Compound	Symmetry	System	Method	Calculated band gap [eV]	experimental value
AuCu3-type In3Y	Pm-3m	-	PW91	0.00	band gap = 0 eV (L1_2, a metal, no gap)
aluminium phosphide (AlP)	F-43m	on the lattice of AlAs	HSE06@PBE	2.48	unstrained AlP (F-43m): band gap = 2.45 eV (300 K)
AlGa2P3	I-4m2	-	HSE06@PBE	2.28	-
rutile germanium oxide	-	-	HSE06@PBE	3.42	band gap = 4.68 eV (rutile, 10 K, optical absorption)
NbTaN2	P4/mmm	-	GGA-PBEsol	0.00	-
BN	F-43m	-	GW (G0W0@PBE)	6.08	band gap = 6.4 eV (zincblende, 300 K, indirect)
rutile zinc difluoride	-	+3% biaxial strain in the (001) plane	LDA+U	4.06	unstrained ZnF2 (P42/mnm): band gap = 7.0 eV
rock-salt LaTe	Fm-3m	-1.5% biaxial strain in the (111) plane	WC	0.00	unstrained LaTe (NaCl type, Fm-3m): band gap = 0 eV (a metal, no gap)